[SevenNet-l3i5 (machine-learned potential)] TaSiC2 (R3m), neutral carbon vacancy defect (Vac_C) (next to 3 Si and 1 Ta), relative to the pure elements, supercell of 28 atoms: formation energy E_f = 1.83 eV
[DFT-LDA] ordered In0.2Ga0.8P (Imm2), neutral phosphorus vacancy defect (Vac_P) (next to 2 Ga and 2 In), 30-atom simulation cell (remark: doubtful): total magnetization of the cell = 0.000 μ_B, largest single-site spin moment (m_max) = 0.000 μ_B
[DFT (r2SCAN)] AuKS (Cmcm), nitrogen dopant on a sulfur site (N_S), substituted fraction x = 1/8: total magnetization of the cell = 1 μ_B, largest single-site spin moment (m_max) = 0.566 μ_B
[DFT (PBE)] TaSi2 (Fddd), Zr substituting for Ta, 25% Zr: lattice parameter a = 4.879 Å, b = 8.515 Å, c lattice constant = 8.751 Å, mean dopant-site bond length (CN = 14) = 2.914 Å, atomic volume change ΔΩ/Ω0 = 2.495 %
[DFT-LDA] ScSbSe2Te (R3m), sheet, 1 layer: electron effective mass m* = 0.13 m₀
[DFT (r2SCAN)] beta′-MoO3, nitrogen dopant on an oxygen site (N_O) (site 6 of 6), substituted fraction x = 1/24: total magnetization of the cell = 1 μ_B, largest single-site spin moment (m_max) = 0.573 μ_B
[HSE06@PBE] GaAs, (10-10) film, about 10 Å thick, with Sb for the outermost As (remark: doubtful: the step to a band edge, which was taken from another method's bands, may not hold here): theoretical minimum direct band gap = 1.034 eV
[DFT (r2SCAN)] WHfO4(100) surface (Pmn21), slab thickness = 9.1 Å (remark: doubtful: the cells may differ in a second way, such as a distortion that only some of them made, so their differences needn't come from the stated change): specific surface energy = 1.13 J/m2
[PBE+D3(BJ)] MoW2S6 (Cm), sheet, 1 ML: E_vac − E_CBM = 3.95 eV
[DFT (PBE)] HfSiC2 (P3m1), (11-20) surface, 5.0 Å film: electron work function = 3.59 eV
[DFT (PBE)] Ni3P2Cl2(010) surface (C2/m), slab thickness = 6.3 Å: specific surface energy = 0.27 J/m2
[AM05] Nb4Ta2C3 (C2/m): density of electronic states g(E) within roughly 0.2 eV on either side of the Fermi level = 0.345 states/eV per atom
[DFT (PBE)] NiPtGeSi (P21/m): lattice parameter a = 5.375 Å, b = 3.575 Å, c lattice constant = 6.093 Å, mass density = 10.05 g/cm^3, mean NN distance = 2.387 Å, angle between the a and c axes of the conventional cell = 90.03 degrees
[PET-OMat-S (machine-learned potential)] Co3AlFe2 (P-3m1): atomic volume = 11.6 A^3/atom
[WC] NiIrGeSi(100) surface (Pmn21), slab thickness = 7.1 Å: density of electronic states g(E) within roughly 0.2 eV on either side of the Fermi level = 0.540 states/eV per atom
[DFT-LDA] VRuO3 (R3c): net magnetization = 0.19 Bohr magnetons per atom
[DFT (PBE)] Hf2Zr3S10, As substituting for S (site 1 of 5) in a sheet, 5% As: electron work function = 6.01 eV
[optB88-vdW] CoNiCu (Imm2), (010) surface, 8.8 Å film: net magnetization = 0.77 Bohr magnetons per atom
[DFT (PBEsol)] Al2PbS4 (Cccm), neutral sulfur vacancy defect (Vac_S) (site 2 of 2), 28-atom simulation cell: average outward relaxation of the first-neighbor shell around the defect = -0.150 Å, maximum host-atom displacement Δr_max = 0.645 Å
[DFT (PBEsol)] SnGe2O6(001) surface (C2/c), slab thickness = 10.6 Å: IP = 7.25 eV
[MS2] 2H-WS2 (P63/mmc): theoretical widest band gap in the vicinity of the Fermi level = 1.172 eV, theoretical electronic gap between occupied and empty levels = 1.172 eV [experimental value: band gap = 1.35 eV (2H)]
[DFT (PBEsol)] Sn2Ge2H, sheet, with F for the outermost H (remark: doubtful): electron work function = 7.47 eV
[DFT (PBE)] Na4RuPtSb4 (P-1): density of electronic states g(E) within roughly 0.4 eV on either side of the Fermi level = 0.484 states/eV per atom
[r2SCAN+rVV10] HfCl4 (P-1), neutral chlorine vacancy defect (Vac_Cl) (1-fold site), 30-site supercell, μ_Cl at the Cl-rich limit (remark: doubtful: it includes the strain energy of another functional's geometry): formation energy E_f = 3.95 eV
[HSE06@PBE] SnO2(0001) surface (P3221), slab thickness = 12.5 Å: theoretical minimum direct band gap = 3.226 eV [experimental value: bulk SnO2 (P42/mnm): band gap = 3.6 eV (300 K, optical)]
[DFT-LDA] Nb2TaC3 (P2/m), neutral niobium vacancy defect (Vac_Nb) (site 3 of 3), relative to the pure elements, supercell of 24 atoms (remark: doubtful: it includes the strain energy of another functional's geometry): formation energy E_f = 5.15 eV
[DFT-LDA] ZnSe (P4/nmm), sheet, 1 ML: IP = 6.11 eV [experimental value: ZnSe (F-43m): ionisation energy = 6.7 eV (approximate value)]
[DFT (PBEsol)] AlPdY (P31m), neutral aluminum vacancy defect (Vac_Al), 27-atom simulation cell: density of electronic states g(E) within roughly 0.4 eV on either side of the Fermi level = 0.665 states/eV per atom
[DFT (PBE)] Si7Ge2C2Sn3 (Cm): enthalpy of formation = 0.32 eV/atom
[DFT (PBE)] CsCl-type TiCo(110) surface, slab thickness = 12.7 Å (remark: doubtful): net magnetization = 0.22 Bohr magnetons per atom
[mBJ] ordered Mg0.4Zn0.6O (R3m): theoretical widest band gap in the vicinity of the Fermi level = 2.957 eV, theoretical electronic gap between occupied and empty levels = 2.957 eV [experimental value: Mg0.4Zn0.6O (alloy, wurtzite, P63mc): optical gap = 4.35 eV (film, 298 K, direct-gap plot, excitonic edge, barrier layer, optical transmittance)]
[MACE-MPA-0 (machine-learned potential)] Fe2VN3 (P3m1): enthalpy of formation = -0.37 eV/atom